First-principles data

Crystal, Space group, Case, Functional, Remark, Result, measured
C₇Si, "P4̄3m, cubic", +2.4% biaxial strain parallel to (001), r²SCAN, without LO-TO splitting, highest optical phonon frequency at Γ 1210 cm^-1, -
tetragonal O₃PbTi, "P4mm, tetragonal", -, PBE0, -, computed VBM–CBM gap 3.61 eV, -
ZrSeTe, -, "sheet, +2% uniaxial strain in its plane, at right angles to a shortest lattice vector, other dimensions held", r²SCAN, -, WF 4.93 eV, -
BiSb₃Se₄Te₂, "Pm, monoclinic", +1.5% biaxial strain parallel to (001), TPSS, doubtful: the gap is so narrow that the bands may be inverted, conduction-band effective mass 0.12 mₑ, -
Ta5Cr3Al2C6, P3m1, "+3% biaxial strain in the (0001) plane, other dimensions held", GGA-PBE, -, computed VBM–CBM gap 0.00 eV, -
Bi₈Fe₃NiO₁₆, "C2, monoclinic", -, PBE+U, -, magnetic moment 0.07 μ_B/atom, -
CoSi₂, "I4/mmm, tetragonal", -, GFN1-xTB (tight binding), -, G_VRH 38.42 GPa; Young's modulus (Voigt–Reuss–Hill average) 106.1 GPa; total energy relative to the CaF₂-type structure 304.3 meV atom⁻¹, CoSi2 (Fm-3m): Young's modulus 160 GPa
BaSrTi2O6, P4/mmm, -, PBE0, -, computed VBM–CBM gap 4.02 eV, "Ba0.5Sr0.5TiO3 (alloy, Pm-3m): optical gap 3.2 eV (film, spin-coated at 8000 rpm on Si(100), annealed 850 C, reflectance Tauc plot)"
CsF₄Mn, "P4/n, tetragonal", -, PBE+U, -, V/N 17.8 Å³/atom, "volume 17.45 Å³/atom (293 K, diffraction)"
L12 Ni3Pt, Pm-3m, -, GGA-PBEsol, -, theoretical density 13.20 g/cc; average nearest-neighbor distance ⟨dNN⟩ 2.546 Å; lattice parameter a 3.601 Å; average distance from the Pt site to its 12 nearest neighbors 2.546 Å, a = 3.67 Å (cP4)
Al₂LiNi, "Fm3̄m, cubic", 8 GPa, DFT-LDA, -, V/N 11.3 Å³/atom, -
Co₂In₃Ni, "P3̄m1, trigonal", -, PET-OMat-S (machine-learned potential), -, bulk elastic modulus 116 GPa, -